Calculated properties

high quartz (SiO2), uniaxially strained by -0.8% along [0001]; optB88-vdW (remark: doubtful); directionally averaged hole effective mass (harmonic mean): 2.789 mₑ
CdMgCl2 (space group C2/m, monoclinic); HSE06 (remark: doubtful: it includes the strain energy of another functional's geometry); E_f: -1.34 eV atom⁻¹
Os7W6 (space group R-3m, rhombohedral); PBEsol; lowest zone-center optical phonon frequency (negative if imaginary): -61.65 cm-1
Cr2Ba3O8 (space group R-3m, rhombohedral), under biaxial strain of +0.75% in the (10-10) plane; SevenNet-0 (machine-learned potential); cell volume per atom: 16.5 Å3/atom [observed: unstrained Cr2Ba3O8 (R-3m): volume = 15.74 Å³/atom (diffraction)]
Zn3Mg2SSe4 (space group R3m, rhombohedral); MACE-MPA-0 (machine-learned potential); E_f: -0.96 eV atom⁻¹
Co2NiTi (space group P4/mmm, tetragonal), at 2.5 GPa; PBEsol; N(E) within ~0.2 eV of E_F: 0.964 states/eV per atom; mean Fermi velocity ⟨v_F⟩: 2.378 10⁵ m/s; spin polarization around the Fermi energy: -46.31 %; largest local magnetic moment (spin contribution): 0.846 μB; spin-orbit-induced magnetic anisotropy energy (positive for an easy axis): 0.022 meV/atom; MAE density (easy axis if positive): 0.324 MJ/m³
1T-HfTe2 (space group P-3m1, trigonal), uniaxially strained by +0.8% along [11-20]; r2SCAN+rVV10; N(E) within ~0.2 eV of E_F: 0.157 states/eV per atom; mean Fermi velocity ⟨v_F⟩: 3.568 10⁵ m/s
CrAuS2 (space group P2/c, monoclinic); HSE06 (remark: not the ground state); theoretical E_gap: 1.38 eV
Zn2Mg2S3Se (space group Cmm2, orthorhombic); MACE-MPA-0 (machine-learned potential); K_0: 60 GPa
Sr2Rh2GeSi (space group P4mm), -3% biaxial strain in the (001) plane; r2SCAN; ε_⊥ (normal to the (001) plane): 3.532 %
Cu4Mg4CdCa (space group P-1, triclinic); HSE06; N(E) within ~0.2 eV of E_F: 0.369 states/eV per atom
InB2Al2P5 (space group C2221, orthorhombic); r2SCAN; theoretical minimum direct band gap: 0.806 eV
GaFe2Ti (space group Fm-3m, cubic); MS1 (remark: doubtful: the cells may differ in a second way, such as a distortion that only some of them made, so their differences needn't come from the stated change); N(E) within ~0.2 eV of E_F: 0.995 states/eV per atom
NiAg2 (space group P-3m1, trigonal); r2SCAN; E_f: 0.23 eV atom⁻¹
AgCrZr2 (space group P4/mmm, tetragonal); rSCAN; N(E) within ~0.2 eV of E_F: 0.956 states/eV per atom; mean Fermi velocity ⟨v_F⟩: 3.153 10⁵ m/s
LaTiZr6 (space group P-6m2); MACE-MPA-0 (machine-learned potential) (remark: without LO-TO splitting); highest optical phonon frequency at Γ: 104 cm-1
BaMg2LaCu (space group P4/mmm); AM05; cell volume per atom: 29.7 Å3/atom
C2H2N6O4 (space group P21/c, monoclinic), at 6 GPa; PBEsol+D3(BJ); theoretical E_gap: 2.82 eV
SnPb2SiAs4 (space group I-4, tetragonal); MS0; cell volume per atom: 27.8 Å3/atom
RuRh6Cr (space group P4/mmm, tetragonal); SevenNet-l3i5 (machine-learned potential); K_0: 257 GPa
Ga2As2Se3Te3 (space group P2/m), +1% uniaxial strain along [010]; r2SCAN; cell volume per atom: 26.0 Å3/atom
Cu5Ni3 (space group P4mm, tetragonal), uniaxially strained by +2% along [110]; EAM (force field); cell volume per atom: 11.7 Å3/atom
PbSnGe2 (space group Pmn21, orthorhombic); r2SCAN; theoretical E_gap: 0.00 eV
Hf3ZrN4 (space group Cmmm, orthorhombic); WC; N(E) within ~0.2 eV of E_F: 0.297 states/eV per atom
Al5GaAs6 (space group Pmm2, orthorhombic); PBEsol; cell volume per atom: 22.9 Å3/atom
Au2Li7 (space group P-31m, trigonal); PBEsol; E_f: -0.25 eV atom⁻¹
TiOF (space group P41212, tetragonal); LDA; N(E) within ~0.4 eV of E_F: 0.663 states/eV per atom; spin polarization around the Fermi energy: 57.00 %; largest local magnetic moment (spin contribution): 0.972 μB
MoTaS2Se2, two-dimensional crystal, uniaxial strain ε_xx = +2%, x ∥ shortest lattice vector; r2SCAN; length of lattice vector a: 3.409 Å; b lattice parameter: 5.767 Å; average nearest-neighbor distance ⟨d_NN⟩: 2.473 Å; distance between the outermost atomic planes: 3.191 Å; shortest Mo–X distance (X in the first shell): 2.424 Å; maximum distance from Mo to its first-shell neighbors: 2.558 Å
Pd3PuC (space group Pm-3m, cubic); r2SCAN; theoretical E_gap: 0.00 eV
AgMnTiS4 (space group Imma); HISS; theoretical E_gap: 0.00 eV
PbCo2V (space group Fm-3m, cubic); LDA; cell volume per atom: 13.3 Å3/atom
Na2Sb2SeS3 (space group Pm, monoclinic); HSE06; cell volume per atom: 24.1 Å3/atom